First-principles data

[HSE12] Se [C222₁, No. 20], uniaxial strain ε = -3% along [010]: calculated E_g (direct) = 2.354 eV, hole conductivity effective mass (directional harmonic mean) = 0.825 m_0 [observed: unstrained Se (P3221): smallest direct gap = 1.95 eV (at an unstated temperature); unstrained Se (trigonal, P3121): hole mass = 1.4 m_e (density-of-states)]
[LDA] Pb2CdSnTe4 [R3m]: calculated E_g (direct) = 0.598 eV
[HSE06+D3] C₁₈H₁₀Cl₂Sb₂ [P2₁/c, No. 14]: calculated E_g (direct) = 3.478 eV
[HISS] ZnSe [P63mc], -1.6% uniaxial strain along [11-20]: calculated E_g (direct) = 2.906 eV [observed: unstrained ZnSe (F-43m): band gap = 2.69 eV (direct)]
[HSE06] Co1 P1 S1 [Pmn2₁, No. 31]: calculated E_g (direct) = 1.848 eV, median ħω of optical transitions = 4.836 eV, total-energy difference E − E_Pca21 = 5.23 meV/atom
[evGW0@r2SCAN] Ag2 Mo1 Te4 [I4̄2m, No. 121]: calculated E_g (direct) = 1.098 eV
[SCAN0] Co1 H6 K1 Zn1 [P312, No. 149], under 5 GPa pressure: calculated E_g (direct) = 5.537 eV
[HSE06] Cs3 H4 Na1 Pd2 [Amm2, No. 38]: calculated E_g (direct) = 1.246 eV
[GW (G0W0@PBE)] GaAl5As6 [Pmm2], at 2 GPa: calculated E_g (direct) = 1.900 eV
[SOGGA11] Zn3Hg5Se4Te4 [P3m1], Cm order with 50% unlike pairs: calculated E_g (direct) = 0.313 eV
[SCAN0] Ag2 C2 N2 Se1 Te1 [P3m1, No. 156]: calculated E_g (direct) = 3.014 eV
[PBEsol] 21H-SiC, (0001) plane strained biaxially by +3%, remaining dimensions unchanged: calculated E_g (direct) = 2.573 eV [observed: unstrained SiC (cubic, F-43m): smallest direct gap = 6.0 eV (300 K)]